TeSO4 in Ima2, No. 46 by MACE-MPA-0 (machine-learned potential) -> volume 16.0 Å3/atom
BaGa2Si2 in Cmcm, No. 63 by r2SCAN+SOC -> volume 22.9 Å3/atom
Sb2SeTe2 in P2/m by rev-vdW-DF2 -> volume 31.2 Å3/atom [lab value: Sb2SeTe2 (R-3m): volume 30.32 Å³/atom (302 K, diffraction)]
silver (Ag) in Cmcm, No. 63 by PET-MAD-S 1.6 (machine-learned potential) -> volume 17.5 Å3/atom [lab value: Ag (Fm-3m): volume 17.05 Å³/atom (293 K, diffraction)]
WMo in Fd-3m, No. 227 by PET-MAD-S 1.6 (machine-learned potential) -> volume 15.8 Å3/atom
IrRh4 in I4/m, No. 87 by PBEsol -> volume 13.6 Å3/atom
AgCdGaTe3 in Cc by r2SCAN -> volume 32.2 Å3/atom
VZn8 in I4/mmm, No. 139 by r2SCAN -> volume 14.1 Å3/atom
Mg4Ag3Al in P4/mmm, No. 123 by PBEsol -> volume 18.0 Å3/atom
magnesium germanide (Mg2Ge) in P-62m, No. 189 by r2SCAN+SOC -> volume 19.9 Å3/atom
MnNi2 in I41/amd by r2SCAN+rVV10 -> volume 11.4 Å3/atom
HfPt3Pd4 in Immm, No. 71 by r2SCAN -> volume 15.5 Å3/atom
Ba3Al2SnO9 in P-3m1, No. 164 by MS-B86bl -> volume 13.0 Å3/atom
YPt5AlGa in Fmm2, No. 42 by PET-OMAD-S (machine-learned potential) -> volume 15.6 Å3/atom
Ru2Rh2Co in Immm by PET-OMat-S (machine-learned potential) -> volume 13.3 Å3/atom
HfZrSn in P4/nmm, No. 129 by PBEsol -> volume 22.0 Å3/atom